Compound	Symmetry	System	Functional	Remark	Result	expt.
tetragonal La3Nb2Ge2	I4/mmm	-	r²SCAN	-	formation energy -0.54 eV/atom	-
tetragonal Cr9Ga2Si	P42/mmc	-	r²SCAN	-	magnetic moment 0.00 μB/atom	-
ZrFeP	P-62m	-	r²SCAN	-	volume 14.5 Å³/atom	-
MgZr2O5	Cmcm	-	r²SCAN	-	density 4.42 g/cm³; energy above competing phases 56 meV/atom; cohesive energy 6.90 eV/atom	-
tetragonal TlWO3	I41/a	-	r²SCAN+U	-	net moment per magnetic atom with spins free to turn 0.87 μB	-
tetragonal AuSiNS	I4/mmm	-	r²SCAN+rVV10	-	formation energy -0.38 eV/atom	-
tetragonal NbTeF2	P4/mmm	-	r²SCAN+rVV10	-	volume 21.2 Å³/atom	-
rhombohedral Ag3ZnFe3F14	R-3m	-	r²SCAN	-	density 4.70 g/cm³; energy above competing phases 35 meV/atom; cohesive energy 3.91 eV/atom	-
rhombohedral LiBeTiF7	R3	-	a learned potential, quasi-harmonic to first order, on a structure that the potential relaxed and DFT didn't	-	mean linear thermal expansion at 300 K by a learned potential 21.7 10⁻⁶/K; mean Grüneisen parameter at 300 K by a learned potential 0.39; thermal pressure coefficient at 300 K by a learned potential 0.81 MPa/K; thermal expansion along a at 300 K by a learned potential 40.0 10⁻⁶/K; thermal expansion along b at 300 K by a learned potential 40.0 10⁻⁶/K; thermal expansion along c at 300 K by a learned potential -14.7 10⁻⁶/K	-
rhombohedral Bi2IrVTe6	R-3m	-	r²SCAN+rVV10	-	volume 28.6 Å³/atom	-
Y2FeSn4	Amm2	-	r²SCAN	-	bulk modulus 67 GPa	-
triclinic Zn2MoO5	P-1	-	r²SCAN	-	formation energy -1.84 eV/atom	-
tetragonal Fe6BeGa	I41/amd	-	GGA-PBEsol	-	largest atomic moment 2.16 μB; magnetisation 1.59 T; size of the spin polarisation at Fermi level 3 %; lead of parallel spins over the best other order 19 meV per magnetic atom	-
orthorhombic Ca3RuO5	Pmma	-	r²SCAN	-	magnetic moment 0.00 μB/atom	-
Mn2SiO4	I-42d	-	r²SCAN+U	-	shear modulus 28 GPa; Young's modulus 76 GPa	Mn2SiO4 (Pnma): shear modulus 53.1 GPa (single crystal, 295 K, Brillouin spectroscopy)
orthorhombic Li2C2	Immm	-	r²SCAN	-	magnetic moment 0.00 μB/atom	-
orthorhombic AgZn2GaS4	Pmn21	(110) slab	r²SCAN+rVV10	-	ionization potential 6.15 eV	-
tetragonal NaMoO2	I41/amd	-	r²SCAN+U	-	density 5.60 g/cm³; energy above competing phases 115 meV/atom	-
rhombohedral NiMoN2	R3m	-	r²SCAN	-	magnetic moment 0.00 μB/atom	-
monoclinic Nb5Te8	P2/m	-	r²SCAN+rVV10	-	magnetic moment 0.00 μB/atom	-
Mg3O2	P4/nmm	-	r²SCAN	-	formation energy -2.35 eV/atom	-
hexagonal ErFe4B	P6/mmm	-	r²SCAN	4f moments left out	magnetic moment 1.40 μB/atom	saturation moment per atom 0.347 μB (CeCo4B type, 4.2 K)
cubic Ni2SnO4	Fd-3m	-	HSE	-	computed band gap 2.21 eV	-
monoclinic BiOsO4	C2/c	-	r²SCAN	-	largest atomic moment 1.12 μB; magnetisation 0.00 T; lead of parallel spins over the best other order -208 meV per magnetic atom	-